C24H20BRb (I-42m): calculated and measured properties

Volume. In the lab it is 10.89 Å³/atom (153 K, diffraction). Calculations give 10.52 Å³/atom with r2SCAN+rVV10.